DFT results

In the lab, TiN (Fm-3m) shows a formation enthalpy of -1.752 eV/atom (298 K). Calculations on TiN (F-43m) with MS-B86bl yield an E_f of -1.3 eV/atom.
With r²SCAN, we obtain for KInGe2O6 (C2/c, #15) an E_f of -1.9 eV/atom.
Calculations on ZrTi2Ru3 (P4/mmm, #123) with LDA (remark: doubtful: it includes the strain energy of another functional's geometry) yield an E_f of -0.7 eV/atom.
Calculations on Ti2InAl3 (Cmmm, #65) with PET-OMat-S (machine-learned potential) yield an E_f of -0.3 eV/atom.
Calculations on D1a WNi4 with rVV10 (remark: doubtful: it includes the strain energy of another functional's geometry) yield an E_f of -0.1 eV/atom.
With PBEsol+D3(BJ), we obtain for BaBi2S2O4 (C2, #5) an E_f of -1.1 eV/atom.
Calculations on In3Ga4P6As (R3m) with PET-OMat-S (machine-learned potential) yield an E_f of -0.3 eV/atom.
Calculations on CuAl7 (Fm-3m, #225) with HSE06 (remark: doubtful: it includes the strain energy of another functional's geometry) yield an E_f of 0.0 eV/atom.
Calculations on Ti5Si (Cmmm) with HSE06 yield an E_f of -0.3 eV/atom.
Calculations on Cd5SSe4 (R3m, #160) with r2SCAN-L yield an E_f of -0.7 eV/atom.
Calculations on ZrPd2P2 (P-3m1) with r²SCAN yield an E_f of -0.9 eV/atom.
With RPA@r2SCAN, we obtain for MgSiN2 (R-3m) an E_f of -0.3 eV/atom.
Calculations on TiRuAuSn (I-4m2, #119) with OFR2 yield an E_f of -0.3 eV/atom.
With LDA, we obtain for LaTiP2 (R-3m, #166) (remark: doubtful: it includes the strain energy of another functional's geometry) an E_f of -1.3 eV/atom.
Calculations on Rb2Pt (Fm-3m, #225) with RPA@r2SCAN yield an E_f of -0.1 eV/atom.
Calculations on C2SiGe3 (Cm) with r²SCAN yield an E_f of 0.4 eV/atom.
Calculations on KNa3C4N4 (Fmm2, #42) with PET-OMAD-S (machine-learned potential) yield an E_f of -0.2 eV/atom.
With HSE06, we obtain for Nb2Ni (Fmmm, #69) an E_f of -0.1 eV/atom.
With r²SCAN, we obtain for Ra2CdSeO6 (Fm-3m, #225) an E_f of -1.8 eV/atom.
With r²SCAN, we obtain for Ca2AlF8 (C2/m) an E_f of -3.6 eV/atom.
With r²SCAN, we obtain for Ca2HfTaSb4 (P2/m, #10) an E_f of -0.7 eV/atom.
Calculations on WAl3 (Pmm2, #25) with HSE06 (remark: doubtful: it includes the strain energy of another functional's geometry) yield an E_f of -0.1 eV/atom.
Calculations on antiperovskite Ba3SnO (Pm-3m, #221) with HSE06 (remark: doubtful: it includes the strain energy of another functional's geometry) yield an E_f of -1.5 eV/atom.
With optB88-vdW, we obtain for Hf5Ni (P4/mmm, #123) (remark: doubtful: it includes the strain energy of another functional's geometry) an E_f of -0.1 eV/atom.